When Hf1 O4 Sn1 in R-3m (under an applied pressure of 5 GPa) is calculated with SevenNet-l3i5 (machine-learned potential), the volume is 11 Å³ per atom.

We ran MACE-MPA-0 (machine-learned potential) on Hf1 O3 Pb1 in Amm2 (+1.2% isotropic strain within the (100) plane) and found that its volume is 15 Å³ per atom. Measurements on unstrained Hf1 O3 Pb1 (Pbam) find a volume of 14.12 Å³/atom (diffraction).

When trigonal Se in P3121 is calculated with r2SCAN+D3(BJ), the volume is 27 Å³ per atom. Experiment gives it a volume of 27.26 Å³/atom (diffraction).

We ran PBEsol on Mg2 O8 S1 Se1 in Amm2 and found that its volume is 12 Å³ per atom.

When C3 Nb1 Ta1 W1 in P3m1 ((0001) plane strained biaxially by -1.5%, remaining dimensions unchanged) is calculated with r2SCAN, the mean distance to the nearest neighbour is 2.184 Å, the shortest distance from Ta to its first shell of neighbours is 2.191 Å and the longest distance from Ta to its first shell of neighbours is 2.211 Å.

We ran PBE on GaBAsSb in P3m1 and found that its density of states within about 0.2 eV of the Fermi level is 0.444 states/eV per atom and its mean Fermi velocity is 7.780 10⁵ m/s.

When Cd5HgS5Se in P3m1 is calculated with PBEsol, the hole mass (harmonic mean over directions) is 0.227 m_e.

When Co1 Ir2 Ru1 Si8 in P2/m (under uniaxial strain of +3% in the [010] direction) is calculated with PBEsol, the density of states within about 0.4 eV of the Fermi level is 0.444 states/eV per atom.

When Au1 Nb6 Pt1 in Pm-3 (-2.4% isotropic strain within the (001) plane) is calculated with PBE+SOC, the density of states within about 0.2 eV of the Fermi level is 1.171 states/eV per atom.

We ran PBE+U on Ba1 Ca2 Co6 O12 in P-6 and found that its lattice constant a is 9.224 Å and its lattice constant c is 3.167 Å.

When S1 Se1 Sn1 in P21/m is calculated with r2SCAN+D3(BJ), the volume is 25 Å³ per atom.

We ran PBEsol on Cr1 Hf1 Ta2 W2 in C2/m (lattice fixed to that of TiTa2W2Cr) and found that its mean distance to the nearest neighbour is 2.670 Å and its mean distance from the Hf site to its 6 nearest neighbours is 2.579 Å.

When α-CsCl (+1.5% isotropic strain within the (111) plane) is calculated with PBEsol, the lowest optical phonon at the zone centre (negative if imaginary) is 81.98 cm⁻¹ and the mean electronic relative permittivity is 2.936. When unstrained CsCl (CsCl type, Pm-3m) is measured, the electronic permittivity is 2.6 (infrared reflectivity oscillator fit).

We ran PBEsol+D3(BJ) on alpha-BeO (under uniaxial strain of -0.8% in the [0001] direction) and found that its volume is 7 Å³ per atom. As measured, unstrained BeO (P63mc) has a volume of 6.90 Å³/atom (diffraction).

When antifluorite Mg2Sn in Fm-3m is calculated with r2SCAN+D3(BJ), the volume is 25 Å³ per atom. Experimentally, it has a volume of 25.80 Å³/atom (diffraction).

We ran optB88-vdW on Sb6 Se5 Te1 in P3m1 (remark: without LO-TO splitting) and found that its highest zone-center phonon is 186 cm⁻¹.

We ran SevenNet-0 (machine-learned potential) on Ca2 O6 Pb1 Ti1 in Fm-3m (remark: without LO-TO splitting) and found that its highest zone-center phonon is 849 cm⁻¹.

When Al2 Au2 K1 Sc1 in Cm is calculated with PET-OMat-S (machine-learned potential), the lowest optical phonon at the zone centre (negative if imaginary) is 61.67 cm⁻¹.

We ran HSE06@PBE on a sheet of BiSbSTe2 and found that its calculated band gap is 1.2 eV.

When PtCoOSe in R3m is calculated with PBE (remark: doubtful), the density of states within about 0.2 eV of the Fermi level is 0.436 states/eV per atom.

We ran PBE on Al1 O6 Sc1 Y2 in P-6m2 and found that its shear modulus (Hill average) is 73.55 GPa, its Young's modulus (Hill average) is 191.3 GPa, its elastic constant C11 is 241.9 GPa, its elastic constant C12 is 120.7 GPa and its elastic constant C13 is 118.0 GPa.

We ran r2SCAN on Cl2 K1 P1 Pb2 in P-6m2 and found that its bulk modulus is 35 GPa.

We ran PBEsol on KMgYN2 in P-4m2 (at 3 GPa) (remark: without LO-TO splitting) and found that its highest zone-center phonon is 535 cm⁻¹.

We ran HSE06 on WMoS4 in P-6m2 (+1% biaxial strain in the (0001) plane) and found that its calculated band gap is 1.2 eV. In experiments on unstrained WMoS4 (alloy, P63/mmc), the band gap is 1.4 eV (photoluminescence at ambient conditions).

We ran PBEsol on Al4 Bi1 P2 Sb1 in Pmm2 (remark: doubtful: the gap is so narrow that the bands may be crossed or inverted) and found that its calculated smallest direct gap is 0.224 eV.

We ran PBEsol on ordered Sc0.5In0.5N in P3m1 and found that its bulk modulus is 139 GPa.

When 1T-TaSe2 in P-3m1 (-2% biaxial strain in the (0001) plane) is calculated with rev-vdW-DF2, the lowest optical phonon at the zone centre (negative if imaginary) is 153.3 cm⁻¹.

When Gd1 Hg1 In1 Na1 in P4/nmm is calculated with r2SCAN (remark: doubtful), the density of states within about 0.2 eV of the Fermi level is 0.433 states/eV per atom and the spin polarisation near the Fermi level is -17.00 %.

We ran EAM (force field) on Fe2 Ni9 Pt1 in P4/mmm (+1% isotropic strain within the (001) plane) and found that its volume is 11 Å³ per atom.

We ran LDA on Hf1 O4 Si1 in I-4m2 and found that its formation energy is -3.4 eV per atom. Measurements on Hf1 O4 Si1 (hafnon (zircon structure), I41/amd) find a formation enthalpy of -2050.6 kJ/mol (298 K, drop solution calorimetry).

We ran PET-MAD-S 1.6 (machine-learned potential) on Ge1 O8 Zr3 in I-42m (+2% uniaxial deformation along [110], cell otherwise fixed) and found that its energy relative to the unstrained cell is 5.367 meV/atom and its uniaxial stress, positive in tension is 7.556 GPa.

We ran PBE on stannite Cu2ZnSnSe4 (+1.5% isotropic strain within the (100) plane) and found that its volume is 24 Å³ per atom. Experiment gives unstrained Cu2ZnSnSe4 (I-42m) a volume of 22.93 Å³/atom (diffraction).